Calculated properties

We ran r2SCAN+rVV10 on La4P2SeCl (P2/m, no. 10) and found that its absorption of a small sphere in water (400 to 700 nm) is 13 μm²/μm³ and its absorption of a small sphere in water (700 to 1350 nm) is 27 μm²/μm³.

We ran r2SCAN on the barium palladium platinum oxide Ba2PdPtO6 (P-3m1, no. 164) and found that its electrons per atom (filled shells, O 2p) is 5.0 and its band centre from the valence band top (filled shells, O 2p) is -3.09 eV.

We ran r2SCAN on Au4In2AlSn3 (P3m1) and found that its formation energy is -0.20 eV per atom.

When C13H11F6N4P (P21/m) is calculated with r2SCAN+rVV10, the mean Bader basin volume (C) is 9.9 Å³, the mean Bader basin volume (H) is 5.6 Å³, the mean Bader basin volume (P) is 2.1 Å³, the mean Bader basin volume (N) is 13.6 Å³ and the mean Bader basin volume (F) is 14.4 Å³.

When Ru-99 Mossbauer data on 6H-Ba3EuRu2O9 is calculated with r2SCAN, the field gradient's asymmetry (Ru) is 0.00.

We ran r2SCAN on the La-In compound La7In3 (Immm, no. 71) and found that its absorption of a small sphere in water (400 to 700 nm) is 17 μm²/μm³ and its absorption of a small sphere in water (700 to 1350 nm) is 4.5 μm²/μm³.

When YScO2Te (P21/m, no. 11) is calculated with r2SCAN, the formation energy is -3.16 eV per atom.

When CaGa2SiO6 (C2/c) is calculated with r2SCAN, the hole mass (at 5° from the normal to the bc plane) is 1.8 m_e, the hole mass (along b) is 3.0 m_e and the hole mass (at 5° from c) is 6.0 m_e.

We ran r2SCAN on the Zr-Fe-Co compound Zr3Fe7Co2 (R-3m, no. 166) and found that its magnetisation is 1.17 T and its spin polarisation at Fermi level is -33 %.

We ran r2SCAN+rVV10 on the lanthanum palladium arsenide La2PdAs (Cmcm, no. 63) and found that its field gradient Vzz (As) is 1.12 ×10²¹ V/m², its field gradient's asymmetry (As) is 0.68, its quadrupole coupling size (As) is 8.39 MHz and its highest NQR line (As) is 4.51 MHz.

We ran r2SCAN+rVV10 on tristrontium dibismuthide (Sr3Bi2) (I-42d, no. 122) and found that its formation energy is -1.10 eV per atom.

When HfTi5C6 (C2/m) is calculated with r2SCAN, the interband ε2 (0.5 eV) is 32, the interband ε2 (0.75 eV) is 32, the interband ε2 (1 eV) is 26, the interband ε2 (1.25 eV) is 21, the interband ε2 (1.5 eV) is 18 and the interband ε2 (2 eV) is 17.

When Mo2OCl8 (C2/m, no. 12) is calculated with r2SCAN+U+rVV10, the volume is 25.7 Å³ per atom. Experiment gives Mo2OCl8 (P2/c) a volume of 24.98 Å³/atom (diffraction).

When C6H17AsN2O5 (P-1) is calculated with HSE06, the computed least direct gap is 5.62 eV and the computed band gap with spin-orbit coupling is 5.59 eV.

We ran r2SCAN+U on the rubidium yttrium neptunium oxide Rb2Y2NpO6 (C2/m, no. 12) and found that its nearest neighbours (Np–O) is 2.24 Å, its nearest neighbours (Y–O) is 2.27 Å and its nearest neighbours (Rb–O) is 2.97 Å.

When the titanium vanadium carbide Ti5VC6 (C2/m, no. 12) is calculated with r2SCAN, the mean interband ε2 from 800 to 2500 nm is 13.

We ran r2SCAN on the Sr-Zn-Al compound SrZn3Al (I4mm, no. 107) and found that its reflectance (450 nm) is 50 %, its reflectance (550 nm) is 69 %, its reflectance (633 nm) is 64 % and its reflectance (650 nm) is 63 %.

When the Sr-Au-Zn-In compound Sr2Au3Zn4In (P-4m2, no. 115) is calculated with r2SCAN, the absorption of a small sphere in water (400 to 700 nm) is 23 μm²/μm³ and the absorption of a small sphere in water (700 to 1350 nm) is 4.1 μm²/μm³.

We ran r2SCAN+rVV10 on AcI2Br (Cmcm, no. 63) and found that its hole mass (along c) is 0.40 m_e, its hole mass (along a) is 2.4 m_e and its hole mass (along b) is 4.1 m_e.

When the platinum zirconium germanide Pt2ZrGe (Cmcm, no. 63) is calculated with r2SCAN, the nearest neighbours (Pt–Ge) is 2.50 Å and the nearest neighbours (Zr–Ge) is 2.82 Å.

We ran r2SCAN+U on potassium cobalt formate (KCo(HCO2)3) (C2/c, no. 15) and found that its mean Bader basin volume (K) is 19.6 Å³, its mean Bader basin volume (Co) is 9.4 Å³, its mean Bader basin volume (H) is 6.3 Å³, its mean Bader basin volume (C) is 6.0 Å³ and its mean Bader basin volume (O) is 16.0 Å³.

When the yttrium nickel platinum germanide Y2Ni4PtGe3 (P-4m2, no. 115) is calculated with r2SCAN, the electrons per atom (filled shells, Ge 4s) is 1.4, the band centre from the Fermi level (filled shells, Ge 4s) is -9.36 eV, the electrons per atom (filled shells, Ge 4p) is 3.1 and the band centre from the Fermi level (filled shells, Ge 4p) is -3.63 eV.

When YSc2IO8 (Cmmm, no. 65) is calculated with r2SCAN, the volume is 12.6 Å³ per atom.

When Li4I2BrCl (Pmn21, no. 31) is calculated with r2SCAN + spin-orbit coupling, the valence spin splitting is 0.00 meV and the conduction spin splitting is 0.00 meV.

When SrZnOS (Cmc21) is calculated with HSE06, the computed band gap is 3.80 eV.

When Ra2CmTaO6 (Fm-3m, no. 225) is calculated with r2SCAN, the electron density of states mass is 2.1 m_e, the effective density of conduction states at 300 K is 7.6e+19 per cm³, the distance to the next conduction band of its spin is 0.00 eV, the distance to the conduction bottom of the other spin is 0.28 eV, the hole mass is 1.3 m_e and the hole density of states mass is 4.4 m_e.

We ran r2SCAN on the lithium lanthanum manganese selenide LiLa2MnSe5 (Cmc21, no. 36) and found that its quadrupole coupling size (Mn) is 18.9 MHz and its highest NQR line (Mn) is 5.56 MHz.

When the Nb-W-Mo compound NbW4Mo (C2/m, no. 12) is calculated with r2SCAN, the elastic constant (C46) is -13.8 GPa.

We ran r2SCAN on BaAlSiF (P4/nmm) and found that its bulk over shear modulus is 1.78, its longitudinal sound speed is 4.89 km/s, its transverse sound speed is 2.77 km/s, its mean sound speed is 3.08 km/s, its Debye temperature is 328 K and its minimum lattice thermal conductivity is 0.74 W/(m K).

When the barium strontium gallium silicide BaSrGaSi (Amm2, no. 38) is calculated with r2SCAN, the interband ε2 (3 eV) is 12 and the interband ε2 (5 eV) is 5.8.

We ran r2SCAN+rVV10 on Ca4NBr5 (C2/m, no. 12) and found that its mean Bader charge (Ca) is 1.49 e, its mean Bader charge (N) is -2.06 e and its mean Bader charge (Br) is -0.78 e.

When the strontium calcium gold arsenide SrCaAuAs (F-43m, no. 216) is calculated with r2SCAN+rVV10, the shear modulus is 29.2 GPa, the Young's modulus is 74.0 GPa, the Poisson ratio is 0.27, the density is 6.60 g/cm³, the hydrostatic bulk modulus is 53.2 GPa and the universal anisotropy index is 0.92.